[PET-OMat-S (machine-learned potential)] vysotskite (PdS): volume = 17.7 Å³ per atom [observed: volume 17.08 Å³/atom (diffraction)]
[PBE+D3(BJ)] ZrCl3 [P63/mcm]: volume = 26.1 Å³ per atom [observed: ZrCl3 (C2/m): volume 40.84 Å³/atom (diffraction)]
[MACE-MPA-0 (machine-learned potential)] MnTe2 [Pa-3]: volume = 25.0 Å³ per atom
[Stillinger-Weber (force field)] Hg5S3SeTe [Imm2]: volume = 27.2 Å³ per atom